Simulation summary

crystal & space group & method & computed minimum direct band gap [eV] & measured \\
\hline
CdTiO$_{3}$ & I4/mcm, tetragonal & r2SCANh & 3.155 & CdTiO3 (Pnma): band gap 2.8 eV (powder, diffuse reflectance) \\